Computed values

With r2SCAN+U+rVV10, we obtain for the (10-10) surface plane of CsBiMnCl₆ in P312 a surface energy of 0.3 J/m².
With r2SCAN+rVV10, we obtain for Cs5BiO in Immm a formation energy of -0.8 eV per atom.
With r2SCAN+rVV10, we obtain for TlGeF₃ in P1 a calculated band gap of 3.6 eV.
Calculations on Sr₅V₃O₁₂F in P6₃/m with HSE yield a calculated least direct gap of 5.68 eV and a calculated band gap with spin-orbit coupling of 5.66 eV.
Calculations on RuIn₃ in P4₂/mnm with Boltzmann equation in r2SCAN yield a share of the lattice thermal conductivity that is tunnelling between modes at 300 K by the Boltzmann equation in r2SCAN of 5.38 %, a ratio of the lattice thermal conductivity in r2SCAN at 300 K in the best direction to that in the worst of 1.2, a lattice thermal conductivity in r2SCAN at 300 K in the worst direction of 3.33 W/(m K), a mean width of the phonons, as a share of their frequency, in r2SCAN at 300 K of 1.2 % and a mean lattice thermal conductivity at 300 K by the Boltzmann equation in r2SCAN of 3.77 W/(m K). In the lab, it shows a thermal conductivity of 5.5 W/(m K) (300 K, less the electrons' part, lattice part).
With r²SCAN, we obtain for Rh₄ZnSi₂ in P4/mmm a resistivity at 300 K of 5 μΩ cm.
Calculations on PrMo₂Si₂C in P4/mmm with r²SCAN yield a density of 6.86 g/cm³, an energy above competing phases of 0 meV/atom and a states at Fermi level of 0.46 per eV per atom.
Calculations on ScZrN in P-6m2 with isotropic Eliashberg theory in r2SCAN yield a superconducting temperature by isotropic Eliashberg theory of 0.0 K.